formula	symmetry	case	theory	result	lab value
hexagonal WC	P-6m2	on the lattice of WN	PBEsol	density of states N(E) averaged over approximately E_F ± 0.2 eV 0.131 states/eV per atom; isotropic shear modulus μ (Hill approximation) 317.6 GPa; E_Hill 770.5 GPa; C11 829.6 GPa; C12 285.8 GPa; C13 205.0 GPa	unstrained WC (P-6m2): shear modulus = 262 GPa (298 K), Young's modulus = 710 GPa, C11 = 720 GPa (single crystal), C12 = 254 GPa (single crystal, ultrasonic pulse-echo), C13 = 267 GPa (single crystal)
Pb2SnTiO6	R3m	+2% biaxial strain in the (0001) plane	PET-OMAD-S (machine-learned potential)	average volume per atom 13.3 Å^3/atom	-
AuTlTe2	I-4m2	ε_biax = -0.75% in the (001) plane	MACE-MPA-0 (machine-learned potential)	average volume per atom 30.5 Å^3/atom	-
Sr2YInSe5	Cmc2_1	fixed Ba2YInSe5 cell	r²SCAN	electron effective mass m* 0.25 m_0	-